Computed values

formula & symmetry & case & functional & remark & result & expt. \\
\hline
FePd8 & I4/mmm & (100) surface, 8.2-Å-thick slab & DFT (PBEsol) & - & electronic DOS in a window of about ±0.2 eV centered on the Fermi energy 1.236 states/eV per atom; spin polarization near EF -30.07 %; largest local magnetic moment (spin contribution) 3.373 μB & - \\
Zn2GeO4 & R-3 & Ga substituting for Ge, 1 in 6 & DFT (r2SCAN) & - & total magnetic moment per cell 1 μB; largest local magnetic moment (spin contribution) 0.269 μB & - \\
Sc2GeSe4 & I41/amd & Pb atom occupying a Ge lattice site (Pb_Ge), 1-in-4 replacement & r2SCAN+rVV10 & - & substitutional energy -0.73 eV & - \\
Ti2NiAu & P4mm & Mn substituting for Ni, 1 in 8 & DFT (PBEsol) & - & electronic DOS in a window of about ±0.4 eV centered on the Fermi energy 0.877 states/eV per atom; spin polarization near EF -5.76 %; total magnetic moment per cell 3.867 μB; largest local magnetic moment (spin contribution) 3.013 μB & - \\
Cu2PSe4 & I-42m & - & r2SCAN+SOC & doubtful: it includes the strain energy of another functional's geometry & formation energy -0.18 eV per atom & - \\
CaZnPtGe2 & I-4m2 & (100) surface, 8.3-Å-thick slab & hybrid DFT (HSE06) & - & electronic DOS in a window of about ±0.2 eV centered on the Fermi energy 0.296 states/eV per atom & - \\
Ga2Al2NP3 & R3m & (11-20) surface, 3.7 Å film & HISS & - & computed minimum vertical band gap 3.398 eV & - \\
zinc peroxide & Pa-3 & As atom occupying a Zn lattice site (As_Zn), 1-in-16 replacement & DFT (PBEsol) & - & computed largest energy gap near the Fermi level 1.517 eV; computed electronic gap between occupied and empty levels 0.000 eV & ZnO2 (Pa-3): band gap = 4.6 eV (nanostructure, optical absorption) \\
Ti2TaMoAl8 & Pm & - & DFT (r2SCAN) & - & electronic DOS in a window of about ±0.4 eV centered on the Fermi energy 0.494 states/eV per atom & - \\
NbRh2Pd & P4/mmm & Zn atom occupying a Pd lattice site (Zn_Pd), 1-in-8 replacement & DFT (PBEsol) & - & electronic DOS in a window of about ±0.4 eV centered on the Fermi energy 0.579 states/eV per atom & - \\
BaCa2Br6 & P-31m & - & DFT (PBEsol) & - & C33 22.84 GPa; C44 10.58 GPa; ν_VRH 0.350; longitudinal sound velocity vl (polycrystalline) 2.919 km/s; polycrystalline shear wave velocity 1.401 km/s; Debye characteristic temperature from elastic data 142.6 K & - \\
scheelite-type zirconium orthosilicate & - & Pd atom occupying a Zr lattice site (Pd_Zr), 1-in-4 replacement & hybrid DFT (HSE06) & - & unit-cell edge length a 4.698 Å; c-axis lattice parameter 10.67 Å; doped-site bond distance d_avg, averaged over the 8 nearest neighbours 2.250 Å; relative change in mean atomic volume 0.371 % & - \\